Computed values

Within rev-vdW-DF2, scandium(III) selenide (Sc$_{2}$Se$_{3}$) (P$\bar{3}$m1) is found to have a mean atomic volume of 24 Å³ per atom.
Within DFT (PBEsol), Au$_{2}$BaBAs (I4mm) (on the lattice of BaIr2BAs) is found to have a ρλ along the c-axis of 19.07 10⁻¹⁶ Ω m².
BaZnGa2Al (I-4m2) was studied in DFT-LDA, where its mean atomic volume equals 21 Å³ per atom.
ZrIn$_{2}$F$_{6}$ (C2/m) (+2% uniaxial strain along [100]) was studied in r2SCAN meta-GGA, where its a-axis lattice constant equals 7.009 Å, its unit-cell edge length b equals 7.652 Å, its c lattice constant equals 7.028 Å, its mass per unit volume equals 4.100 g/cm3, its mean nearest-neighbour (NN) spacing equals 2.129 Å and its min. In–1NN distance equals 2.516 Å.
Sr$_{4}$Sb$_{2}$O (I4mm) (+2.4% biaxial strain in the (001) plane, other dimensions held) was studied in DD-RSH-CAM, where its theoretical direct gap E$_{g}$,dir equals 2.022 eV.
monoclinic In$_{2}$GaAlAs$_{4}$ (No. 8) was studied in r2SCAN+D3(BJ) (remark: doubtful: it includes the strain energy of another functional's geometry), where its formation energy equals -0.4 eV per atom.
Within r2SCAN meta-GGA, TiSiC$_{2}$ (P3m1) is found to have a direction-averaged hole mass m$_{h}$ (harmonic mean) of 0.352 m₀.
Ga2O3 (Pbcn) (-1% uniaxial strain along [001]) was studied in DFT (PBEsol), where its mean atomic volume equals 9 Å³ per atom. In the lab, unstrained Ga2O3 (C2/m) shows a volume of 10.44 Å³/atom (273 K, diffraction).
Sc2SbSe (P4/mmm) (on the lattice of In2SbSe) was studied in DFT-LDA (remark: without LO-TO splitting), where its highest Γ-point phonon frequency equals 202 1/cm.
aluminum monoxycarbide (Al$_{2}$CO) (R$\bar{3}$m) (at 12 GPa) was studied in PET-OMAD-S+D3(BJ) (machine-learned potential), where its mean atomic volume equals 9 Å³ per atom.
ZnCdMgTeSe$_{2}$ (C2) was studied in r2SCAN meta-GGA, where its formation energy equals -0.9 eV per atom.
Within r2SCAN meta-GGA, La4Hf3ZrGe4 (C2/m) is found to have a mean density of states in a window of roughly ±0.4 eV centred on E$_{F}$ of 1.156 states/eV per atom, a highest Γ-point phonon frequency of the simulation cell of 193.6 1/cm and a ΔH$_{mix}$ relative to LaZrGe (I4/mmm) and LaHfGe (I4/mmm) of 0.555 meV per atom.
Within GAM, Mo (P6/mmm) (remark: without LO-TO splitting) is found to have a highest Γ-point phonon frequency of 218 1/cm.
Within MACE-MPA-0 (machine-learned potential), Pt$_{2}$Ir$_{3}$La (P6/mmm) is found to have a formation energy of -0.5 eV per atom.
InZnAgMn (P4mm) was studied in DFT (PBEsol) (remark: doubtful: it relaxed to a cell whose proportions differ from the given one's by over 8%), where its magnetic moment per atom equals 0.7 μB/atom.
Within PET-OMat-S (machine-learned potential), Sn$_{5}$CoLa (P4/mmm) is found to have a lowest zone-center optical phonon frequency (negative if imaginary) of 46.03 1/cm.
Within PET-OMat-S+D3(BJ) (machine-learned potential), Ca$_{2}$SSe (P4/mmm) (-0.75% biaxial strain in the (001) plane) is found to have a mean atomic volume of 24 Å³ per atom.
FeMn$_{2}$Ru$_{6}$Nb$_{3}$ (Immm) was studied in r2SCAN meta-GGA, where its Mn–neighbour distance averaged over the 8 closest atoms equals 2.685 Å.
Within DFT (PBEsol), BaSr3I4Br4 (Pm) is found to have a one-third of the trace of the high-frequency dielectric tensor of 4.386 and a direction-averaged n(0) of 2.094.
Ga$_{3}$MgCa (I$\bar{4}$m2) was studied in DFT (PBEsol), where its elastic stiffness c33 equals 122.1 GPa, its elastic stiffness c44 equals 41.86 GPa, its ν$_{H}$ equals 0.213, its polycrystalline P-wave velocity equals 4.839 km/s, its transverse elastic wave velocity in the polycrystal equals 2.921 km/s and its θ$_{D}$^el equals 352.2 K.
BiTlNa$_{2}$I$_{3}$Br$_{3}$ (P1) was studied in HSE06 hybrid DFT (remark: doubtful: it includes the strain energy of another functional's geometry), where its ΔH$_{mix}$ relative to Na$_{2}$TlBiI$_{6}$ (R3) and Na$_{2}$TlBiBr$_{6}$ (R3) equals 11.21 meV per atom.
Within SCAN+rVV10, Mg2Ta2O7 (C2/m) is found to have an electron effective mass m* of 1.72 m₀.
Within rigid-ion Morse (force field), Sn$_{3}$GeO$_{8}$ (P$\bar{4}$m2) (at 2.5 GPa) is found to have a mean atomic volume of 12 Å³ per atom.
FeMnSe$_{2}$ (P$\bar{4}$m2) was studied in PBEsol+DMFT, where its maximum PM-phase persistent d-shell moment equals 2.707 μ_B and its max. d-shell μ$_{inst}$ equals 3.141 μ_B.